CrFe2Rh3 [Cmmm] / DFT-PBEsol (remark: doubtful) / lattice constant a: 3.740 angstrom / unit cell dimension b: 11.22 angstrom / cell parameter along the c axis: 7.175 angstrom / mass density: 10.42 g cm⁻³ / average nearest-neighbor distance: 2.553 angstrom / shortest interatomic distance: 2.530 angstrom
RbLiCdS2 [C2/m], (010) surface, 4.2 Å film / DFT-PBEsol / surface energy per unit area: 0.39 J/m^2
ZrPbO4 (110) surface [I41/a], 7.4 Å film / SOGGA / IP: 6.20 eV
ThP2S6 [P42/m], neutral Va_P, 36-atom cell / DFT-PBEsol (remark: doubtful) / theoretical largest Eg near the Fermi energy: 1.089 eV
Nb5Ru6Pd [Immm] / DFT-PBEsol / bulk modulus B: 253 GPa
ordered Mg1.5Zn0.5VO4 [R-3m] / DFT-r2SCAN / net magnetic moment μ: 0.14 μB per atom
TiNiSnS3 [P21/m], sheet, 2 layers / r²SCAN+rVV10 / work function φ: 4.06 eV
ScZrNi4Al2 [P-6m2], Ga_Al, 25% Ga / vdW-DF-C09 / electronic DOS in a window of about ±0.4 eV centered on the Fermi energy: 0.647 states/eV per atom
Zr2Pd9Zn [P4/mmm], Li_Pd (site 4 of 4), 1 in 36 / DFT-PBEsol / substitution energy: 0.00 eV
CsLaSTe [R3m], (11-20) surface, 11.2 Å film / optB88-vdW / IP: 3.96 eV
KRhO2 [R-3m], N_O, 7.14% N / DFT-HSE06 / lattice constant a: 3.177 angstrom / cell parameter along the c axis: 17.27 angstrom / mean dopant-site bond length (CN = 3): 1.964 angstrom / ΔV_atom/V_atom: 0.405 %
ZnAl2Se4 (zinc aluminum selenide) [P-42m], Ga_Zn, 1 in 8 / DFT-PBEsol / theoretical largest Eg near the Fermi energy: 1.718 eV / theoretical E_gap (HOMO-LUMO): 0.000 eV; vs lab value: undoped ZnAl2Se4 (I-4): band gap 3.52 eV (13 K, optical energy gap)